DFT results

[DFT-PBEsol] CaHgBr2 (R-3m, rhombohedral), (11-20) face, slab thickness = 10.4 Å: conduction band minimum below the vacuum level = 2.5 eV
[r²SCAN+rVV10+SOC] Pb4Sn2S3Se3 (Pmm2, orthorhombic), neutral V_{Se} (site 2 of 3), 24-atom cell, μi = μi(pure element) (remark: doubtful: it includes the strain energy of another functional's geometry): defect formation energy = 2.2 eV
[DFT-PBEsol] Fe5Ga (C2/m), (100) surface, 10.4 Å film: DOS within ~0.2 eV of EF = 0.877 states/eV per atom, spin polarization around the Fermi energy = -23.13 %, largest on-site spin moment = 2.623 Bohr magnetons
[SCAN+rVV10] ZrCrB (P4/nmm), (001) surface, 6.7 Å film: calculated VBM–CBM gap = 0.0 eV
[DD-RSH-CAM] In6Se5S (P3m1, trigonal), Zn_{In} (site 2 of 6), 1 out of 18: largest on-site spin moment = 0.132 Bohr magnetons
[PET-MAD-S 1.6+D3(BJ) (machine-learned potential)] CuAlTe2 (copper aluminum ditelluride) (Pm, monoclinic): formation energy = -0.3 eV atom⁻¹
[PET-OMat-S (machine-learned potential)] SrIr4In6 (I-42m, tetragonal), (001) face, slab thickness = 15.0 Å: specific surface energy = 1.1 J m-2
[DFT-r2SCAN] clinopyroxene magnesium metagermanate (C2/c, monoclinic): lattice constant a = 9.603 Å, unit cell dimension b = 8.931 Å, lattice parameter c = 5.163 Å; vs lab value: a = 9.604, b = 8.937, c = 5.16 Å (298 K, X-ray powder diffraction, on the paper's own axes)
[DFT-PBEsol] Pb2OF2 (P42/nmc, tetragonal): atomic volume = 19 Å³/atom; vs lab value: volume = 19.02 Å³/atom (diffraction)
[r²SCAN+D3(BJ)] chalcopyrite copper aluminum diselenide (I-42d, tetragonal), Ti_{Cu}, 1 out of 10 (remark: doubtful: the moment doesn't fit the electron count, so bands are partly filled on this k-mesh): net μ_spin per cell = 2.69 Bohr magnetons, largest on-site spin moment = 1.726 Bohr magnetons
[DFT-r2SCAN] RuRh4Pt4, (100) surface slab, thickness ≈ 8 Å, indices referred to the ordered cell, Pd substituted for the outermost Pt: DOS within ~0.2 eV of EF = 1.395 states/eV per atom
[HISS] Au3SnSb2 (I4/mmm, tetragonal): DOS within ~0.2 eV of EF = 0.322 states/eV per atom
[DFT (LDA)] Bi5Se8 (F-43m, cubic), (001) face, slab thickness = 6.0 Å: DOS within ~0.2 eV of EF = 0.417 states/eV per atom
[DFT-PBEsol] HgIn2Se2Te2 (C2, monoclinic), Pb_{In} (site 1 of 2), 1 out of 10 (remark: doubtful): net μ_spin per cell = 0.484 Bohr magnetons, largest on-site spin moment = 0.065 Bohr magnetons
[DFT-PBEsol] In2SbTe (P4/mmm), (110) surface, 9.1 Å film: specific surface energy = 0.3 J m-2
[DFT-r2SCAN] In2GaAsSb2 (I-4m2, tetragonal), (100) face, slab thickness = 6.6 Å: calculated VBM–CBM gap = 0.3 eV
[PBEsol+DMFT] V3S4 (C2/m), (110) surface, 6.1 Å film (remark: not the ground state): calculated VBM–CBM gap = 0.0 eV
[r²SCAN+rVV10] Ba3Ti2PbO9 (P-3m1, trigonal), neutral V_{Ba} (site 2 of 2), periodic cell with 30 atoms: net μ_spin per cell = 2 Bohr magnetons, largest on-site spin moment = 0.212 Bohr magnetons
[MS1] Ba6Ni5O15 (R32), Y substituting for Ba (8-fold site), 1 in 6: net μ_spin per cell = 3 Bohr magnetons, largest on-site spin moment = 0.865 Bohr magnetons
[DFT-r2SCAN] LiO3 (lithium ozonide) (Imm2, orthorhombic), (100) face, slab thickness = 8.2 Å: work function Φ = 5.4 eV
[DFT-HSE06] Ga6PAs5 (C2), (100) surface, 6.0 Å film: IP = 5.5 eV
[DFT-r2SCAN] PtAu5Cu6 (Immm, orthorhombic), neutral V_{Cu} (next to 7 Au, 4 Cu and 1 Pt), 36-atom cell, μi = μi(pure element): defect formation energy = 0.6 eV
[DFT-r2SCAN] Y2MnGa3 (P63/mmc), (10-10) surface, 14.3 Å film: net magnetization = 0.6 Bohr magnetons per atom
[DFT-r2SCAN] Sr6AlGaO2 (Fm-3m, cubic) (remark: doubtful: the cell and its end members may not have kept one structure): formation energy referenced to the Pm-3m phases of Sr3GaO and Sr3AlO = 0.518 meV/atom